First-principles data

| Formula | Functional | Mean atomic volume [A^3/atom] | measured |
|---|---|---|---|
| NiAs-type nickel monotelluride | LDA | 17.5 | volume = 18.15 Å³/atom (diffraction) |